At the HSE06 hybrid DFT level, TaCu3 (P-6m2, No. 187) (remark: without LO-TO splitting) shows a highest zone-center phonon frequency of 223 cm-1.
According to DFT (PBEsol), Sn2Pb2SSe3 (P3m1) (at 3 GPa) has a volume of 31.0 Å³/atom.
According to DFT-LDA, ordered W0.5Mo0.5N (P-6m2, No. 187) (cell parameters taken from NbMoN2) has a density of states within about 0.2 eV of the Fermi level of 0.552 states/eV per atom and a mean Fermi velocity of 5.908 10⁵ m/s.
According to r2SCAN meta-GGA, C28H16S2 (P21/c) (at 4.5 GPa) has a calculated band gap of 1.52 eV.
According to BLYP, KMgBiBr6 (P312) (at 3 GPa) has a mean electron effective mass of 0.79 m_e.
According to PET-MAD-S 1.6+D3(BJ) (machine-learned potential), SiCl3At (Pmn21) has a formation energy of -1.17 eV/atom.
According to HSE06 hybrid DFT, Ag2Cu5 (I4/mmm, No. 139) (input structure in space group I4/mmm) has a volume of 13.7 Å³/atom.
According to LAK, PtZr3S6Se2 (R-3m) has a hole mass (harmonic mean over directions) of 0.562 m_e.
According to DFT (PBEsol), Co3Pd (P-6m2, No. 187) (without spin polarization) has a lattice constant a of 2.543 Å, a lattice constant c of 8.045 Å, a density of 10.44 g/cm³ and a mean distance to the nearest neighbour of 2.412 Å.
According to DFT (PBEsol), Sn7S6Se (R-3) (+2.25% biaxial strain in the (11-20) plane, other dimensions held) has a mean distance to the nearest neighbour of 2.878 Å, a shortest distance from S to its first shell of neighbours of 2.852 Å and a longest distance from S to its first shell of neighbours of 2.992 Å.
At the r²SCAN+D3(BJ) level, CuO2F (C2221) (-1% biaxial strain in the (001) plane) shows a volume of 10.1 Å³/atom.
According to DFT-LDA, ordered Ba0.5Ca0.5Te (P4/mmm, No. 123) (cell parameters taken from BaSrTe2) has a bulk modulus of 30 GPa.
According to mBEEF, RbNaBi2Ti4O12 (Amm2) (remark: doubtful: it includes the strain energy of another functional's geometry) has a formation energy of -2.64 eV/atom.
At the DFT (PBEsol) level, Na9NTe3 (Pm-3m, No. 221) shows a density of 3.036 g/cm³, a mean distance to the nearest neighbour of 2.750 Å, a lattice constant a of 6.912 Å and a mean distance from the Na site to its first shell of neighbours of 3.119 Å.
At the HSE06+D3 level, β-plumbous oxide (ε_[001] = -1.6%, uniaxial) shows a longest distance from Pb to its first shell of neighbours of 2.435 Å and a mean transverse strain of 0.660 %.
According to PET-MAD-S 1.6 (machine-learned potential), TaMoSi2C4 (P3m1) (P3m1 order with 10% unlike pairs) has a volume of 11.9 Å³/atom.
At the HSE06+D3(BJ) level, C6H9FO4 (P212121) shows a volume of 9.0 Å³/atom. Measurements on it find a volume of 8.98 Å³/atom (150 K, diffraction).
At the HSE06+D3 level, C2N2Te2 (P212121, No. 19) (pressurized to 1 GPa) shows a volume of 22.8 Å³/atom.
According to DFT-LDA, Mg4RuCu3 (P4/mmm, No. 123) (cell parameters taken from Mg4RuAg3) has a density of states within about 0.2 eV of the Fermi level of 0.625 states/eV per atom.
According to r2SCAN meta-GGA, Ba2MnNbO6 (Fm-3m) (spins ferromagnetic) has a lattice constant a of 8.101 Å, a density of 6.478 g/cm³ and a mean distance to the nearest neighbour of 2.178 Å.
According to rev-vdW-DF2, SNF (P-421c, No. 114) (pressurized to 3 GPa) has a volume of 12.8 Å³/atom.
At the HSE06+BSE level, Ag3Zn2F7 (I4/mmm, No. 139) (pressurized to 16 GPa) shows a binding energy of the lowest direct exciton of 0.816 eV, a reflectance at 589 nm of 6.974 % and a refractive index at 589 nm of 1.718.
At the HSE06 hybrid DFT level, Cs2La2TeSe3 (P3m1, No. 156) ((11-20) plane strained biaxially by +2%) shows a lattice constant a of 4.591 Å, a lattice constant c of 17.35 Å, a density of 4.843 g/cm³, a mean distance to the nearest neighbour of 3.241 Å, a shortest distance from Te to its first shell of neighbours of 3.228 Å and a longest distance from Te to its first shell of neighbours of 3.249 Å.
According to r2SCAN meta-GGA, Sr3Fe2PbO9 (P-3m1, No. 164) has a volume of 12.5 Å³/atom.
According to DFT (PBEsol), Ti2MnAu2CoAl2 (P-4m2, No. 115) (remark: doubtful) has a net magnetic moment of 0.00 μB/atom.
According to DFT (PBEsol), Pd3Co (P63/mmc, No. 194) ((0001) plane strained biaxially by +1.5%) has a strain normal to the (0001) plane of -1.306 %.
According to r2SCAN meta-GGA, Rb2CaBr4 (I4/mmm, No. 139) has a hole mass (harmonic mean over directions) of 2.106 m_e.
At the TASK level, Se (elemental selenium) (C2/c, No. 15) (pressurized to 4 GPa) shows a mean electron effective mass of 0.31 m_e.
According to r2SCAN meta-GGA, CsRbK2Sr4Bi4 (I4mm, No. 107) ((001) plane strained biaxially by +1.6%) has a volume of 48.7 Å³/atom.
According to DFT (PBEsol), Hf4B3C (Pm-3m, No. 221) has a volume of 13.3 Å³/atom.
At the r2SCAN meta-GGA level, TiRu3Al5 (Imm2, No. 44) shows a lattice constant a of 4.192 Å, a lattice constant b of 12.23 Å, a lattice constant c of 5.867 Å, a density of 5.364 g/cm³, a mean distance to the nearest neighbour of 2.509 Å and a shortest distance from Ti to its first shell of neighbours of 2.484 Å.
According to DFT (PBEsol), La4Zn3 (R-3, No. 148) has a density of states within about 0.4 eV of the Fermi level of 1.103 states/eV per atom, a shear modulus (Hill average) of 16.09 GPa, a Young's modulus (Hill average) of 43.28 GPa, an elastic constant C11 of 71.90 GPa, an elastic constant C12 of 34.82 GPa and an elastic constant C13 of 31.18 GPa.